Computed values

rhombohedral Bi2Te3
functional: HSE06 hybrid DFT
calculated min. direct gap: 0.86 eV
measured: smallest direct gap = 0.18 eV

alpha-quartz SiO2 (P3121)
functional: HSE06 hybrid DFT
calculated min. direct gap: 8.08 eV
measured: SiO2 (P42/mnm): optical gap = 8.75 eV (single crystal, 290 K, optical absorption threshold)

rhombohedral Ba2 C6 Mg1 N6 O6 (R-3)
functional: HSE06 hybrid DFT
calculated min. direct gap: 5.69 eV

tetragonal Al1 Ba1 In1 Te4 (P4/nbm)
functional: HSE06 hybrid DFT
calculated min. direct gap: 1.84 eV

monoclinic Ge2 O6 V1 (C2/c)
functional: HSE06 hybrid DFT
calculated min. direct gap: 2.85 eV
mass per unit volume: 4.27 g/cc
signed distance to the hull of all other phases (positive above): 63 meV/atom

orthorhombic Au2 Cs2 S4 Sn1 (Fddd)
functional: HSE06 hybrid DFT
calculated min. direct gap: 3.09 eV
calculated SOC-corrected band gap: 2.86 eV

Zr2ON2 (C2/m)
functional: HSE06 hybrid DFT
calculated min. direct gap: 3.14 eV
calculated SOC-corrected band gap: 2.88 eV

BaHgGeTe4 (Ama2)
functional: HSE06 hybrid DFT
calculated min. direct gap: 1.05 eV
calculated SOC-corrected band gap: 0.82 eV

Rb2WO4 (C2/m)
functional: HSE06 hybrid DFT
calculated min. direct gap: 6.31 eV

Ga5P3Te3 (Pc)
functional: HSE06 hybrid DFT
calculated min. direct gap: 0.79 eV

PbGe3S4 (Pm)
functional: HSE06 hybrid DFT
calculated min. direct gap: 1.97 eV
calculated SOC-corrected band gap: 1.16 eV

monoclinic Bi1 Cs1 O2 (C2/c)
functional: HSE06 hybrid DFT
calculated min. direct gap: 3.40 eV

Rb4OsO4 (C2/m)
functional: r2SCAN meta-GGA
calculated min. direct gap: 0.97 eV

LaBi3O4Br4 (C2/m)
functional: HSE06 hybrid DFT
calculated min. direct gap: 3.93 eV
calculated SOC-corrected band gap: 3.44 eV

tetragonal Ag1 Cu1 Sn1 Te4 Zn1 (I-4)
functional: HSE06 hybrid DFT
calculated min. direct gap: 0.50 eV
calculated SOC-corrected band gap: 0.26 eV
mass per unit volume: 5.87 g/cc
signed distance to the hull of all other phases (positive above): 5 meV/atom

Cs3InAs2 (Ibam)
functional: r2SCAN+rVV10
calculated min. direct gap: 0.82 eV

orthorhombic Hg1 Te4 Zn3 (Pmn21)
functional: r2SCAN meta-GGA
calculated min. direct gap: 1.14 eV

triclinic As2 Ca1 P1 (P-1)
functional: HSE06 hybrid DFT
calculated min. direct gap: 0.26 eV
calculated SOC-corrected band gap: 0.26 eV

monoclinic B2 Ga1 O6 Sb1 (C2)
functional: HSE06 hybrid DFT
calculated min. direct gap: 5.56 eV
calculated SOC-corrected band gap: 5.33 eV
mass per unit volume: 3.70 g/cc
signed distance to the hull of all other phases (positive above): -4 meV/atom

cubic Cd4 Se1 Te3 (P-43m)
functional: HSE06+D3
calculated min. direct gap: 1.53 eV
calculated SOC-corrected band gap: 1.26 eV
mass per unit volume: 5.92 g/cc
signed distance to the hull of all other phases (positive above): 11 meV/atom

monoclinic Ca2 Cd1 O6 Te1 (P21/c)
functional: HSE06 hybrid DFT
calculated min. direct gap: 3.83 eV
measured: band gap = 3.9 eV (powder, diffuse reflectance)

cubic O8 Ti3 Zn2 (P4332)
functional: HSE06 hybrid DFT
calculated min. direct gap: 4.49 eV
mass per unit volume: 4.53 g/cc
signed distance to the hull of all other phases (positive above): -13 meV/atom
measured: density = 4.52 g/cm³ (ordered spinel, X-ray density)

CsAuSnS3 (C2/m)
functional: HSE06 hybrid DFT
calculated min. direct gap: 2.62 eV
calculated SOC-corrected band gap: 2.45 eV

cubic Ca1 In2 O4 (Fd-3m)
functional: r2SCANh
calculated min. direct gap: 3.45 eV
calculated SOC-corrected band gap: 3.45 eV
mass per unit volume: 5.59 g/cc
signed distance to the hull of all other phases (positive above): 16 meV/atom
measured: Ca1 In2 O4 (Pnma): band gap = 3.2 eV (powder, approximate, RuO2-loaded photocatalyst); Ca1 In2 O4 (orthorhombic, Pnma): band gap = 3.88 eV (powder, diffuse reflectance)